crystal; symmetry; case; theory; remark; result; lab value
SnGe4; C2/m; (100) surface, 12.1 Å film, hydrogen-capped; PBE; -; "centre-to-centre vertical distance between the film's highest and lowest atoms other than hydrogen 11.08 Å; minimum pair distance r_min (H atoms omitted) 2.443 Å"; -
β-ZrNCl; -; neutral N vacancy defect (Vac_N), cell size N_atoms = 24; PBE+D3(BJ); doubtful; "total spin magnetic moment of the cell 0.077 μ_B; maximum spin magnetic moment on a single atom 0.009 μ_B"; -
Ga2AlAs3; Cm; -; MACE-MPA-0 (machine-learned potential); -; volume 24 Å3/atom; -
ordered WS1.5Se0.5; R3m; -; revTPSS; -; "calculated width of the largest electronic gap close to EF 0.888 eV; calculated energy gap between occupied and unoccupied states 0.888 eV"; -
ordered In0.2Al0.8Sb; R3m; -; PBE; -; compression modulus 47 GPa; -
LaCu2Sn2; P4/nmm; Sb-for-Sn substitution (Sb_Sn) (5-fold site), doped with 12.5% antimony; r2SCAN; -; electronic density of states near the Fermi level (within about 0.4 eV) 0.303 states/eV per atom; -
H5As3O10; P-1; neutral H vacancy defect (Vac_H) (site 1 of 3), cell size N_atoms = 36; rev-vdW-DF2; -; "total spin magnetic moment of the cell 1 μ_B; maximum spin magnetic moment on a single atom 0.501 μ_B"; -
Pb; Im-3m; -; PBEsol; -; volume 30 Å3/atom; Pb (Fm-3m): volume = 30.33 Å³/atom (diffraction)
ordered AlP0.5As0.5(100) slab; Pmn21; t_film = 5.9 Å; PBEsol; -; electron affinity (EA) 5.2 eV; -
2H-NbS2; P63/mmc; freestanding sheet, 4L; rSCAN; -; calculated band-gap energy 0.0 eV; bulk NbS2 (2H, P63/mmc): band gap = 0 eV (a metal, no gap)
K2Ga3; I4/mmm; -; r2SCAN+D3(BJ); -; "calculated width of the largest electronic gap close to EF 0.491 eV; calculated energy gap between occupied and unoccupied states 0.491 eV"; -
Al5Cu2Ni3; C2/m; -; PBEsol; -; "electronic density of states near the Fermi level (within about 0.4 eV) 0.333 states/eV per atom; ΔE_mix vs. C2/m AlCu and C2/m AlNi -16.85 meV/atom"; -